Calculated properties

nickel orthotellurate (Ni$_3$TeO$_6$) (R3) | r2SCAN+U | calculated min. direct gap 2.44 eV [experiment: optical gap 2.6 eV (roughly, the onset of strong interband transitions, at 4.2 and 300 K, from optical transmittance, on a single crystal)]
PbBa$_3$O$_4$ (R3m) | HSE06 | calculated min. direct gap 3.64 eV
AuAcSe$_2$ (R-3m) | r2SCAN | calculated min. direct gap 1.27 eV
Mg$_2$K$_2$H$_3$F$_3$ (R-3m) | HSE06 | calculated min. direct gap 5.70 eV
Ga$_2$AsSeBr (Cmc2$_1$) | HSE06 | calculated min. direct gap 2.12 eV
KSeCN (Pbcm) | HSE06 | calculated min. direct gap 4.87 eV
indium(I) iodide (InI) (Cmcm) | PBEsol | calculated min. direct gap 0.94 eV
defect chalcopyrite CdIn2Te4 (I-4) | HSE06 | calculated min. direct gap 1.67 eV | calculated band gap with SOC 1.36 eV [experiment: smallest direct gap 1.25 eV (293 K, unpolarized, optical absorption), band gap 1.15 eV (293 K, indirect, unpolarized, optical absorption)]
copper(I) cyanide (CuCN) (R3m) | HSE06 | calculated min. direct gap 3.88 eV
aluminum selenide (Al$_2$Se$_3$) (Cc) | HSE06 | calculated min. direct gap 2.92 eV [experiment: band gap 3.1 eV (α, monoclinic)]
BeB$_2$O$_4$ (R-3) | HSE06 | calculated min. direct gap 9.61 eV
CaCl2-type CaBr2 (Pnnm) | HSE06 | calculated min. direct gap 5.93 eV
antimony tribromide (SbBr$_3$) (P6$_3$) | HSE06 | calculated min. direct gap 3.67 eV
Ca4NF5 (Immm) | HSE06 | calculated min. direct gap 3.60 eV
Ti$_2$LuO$_5$Br (Cm) | HSE06 | calculated min. direct gap 4.24 eV
AgNaAs$_2$S$_4$ (C2) | HSE06 | calculated min. direct gap 1.78 eV
TiCsI$_3$ (I4/mcm) | r2SCAN+rVV10 | calculated min. direct gap 0.91 eV
Cd2SiO4 (Fddd) | HSE06 | calculated min. direct gap 3.33 eV | D$_{calc}$ 5.96 g/cm³ | E$_{compound}$ − E$_{competing}$ phases 8 meV per atom
α-lithium metaborate | HSE06 | calculated min. direct gap 7.46 eV [experiment: optical gap 7.56 eV (vacuum-UV transmission cutoff)]
elpasolite YNaRb$_2$F$_6$ | HSE06 | calculated min. direct gap 8.70 eV | D$_{calc}$ 3.72 g/cm³ | E$_{compound}$ − E$_{competing}$ phases -3 meV per atom
Be$_2$NaKF$_6$ (P-1) | HSE06 | calculated min. direct gap 8.99 eV
Cs$_3$H$_2$F (P4/mmm) | HSE06 | calculated min. direct gap 4.21 eV
ordered Cs$_{0.5}$Li$_{0.5}$Cl (P4/nmm) | HSE06 | calculated min. direct gap 6.86 eV
BaRaN$_2$H$_2$ (P4mm) | HSE06 | calculated min. direct gap 2.29 eV | calculated band gap with SOC 2.16 eV
Rb4Na2Zn2O5 (C2/m) | HSE06 | calculated min. direct gap 2.99 eV
CdTaSbO6 (P312) | HSE06 | calculated min. direct gap 4.54 eV | D$_{calc}$ 7.29 g/cm³ | E$_{compound}$ − E$_{competing}$ phases 54 meV per atom
Ta$_2$Li$_4$O$_5$ (Pmma) | HSE06 | calculated min. direct gap 1.72 eV
MoRbO$_3$F (P1) | HSE06 | calculated min. direct gap 4.56 eV
ferroelectric LiNbO3 (R3c) | HSE06 | calculated min. direct gap 5.10 eV [experiment: smallest direct gap 4.0 eV (single crystal, 298 K, direct transition)]
AlTh2TaO8 (P2) | HSE06 | calculated min. direct gap 5.60 eV
ThNa$_2$P$_2$ (P-3m1) | HSE06 | calculated min. direct gap 2.25 eV
Ti$_3$Y$_2$O$_9$ (P2$_1$/m) | HSE06 | calculated min. direct gap 4.06 eV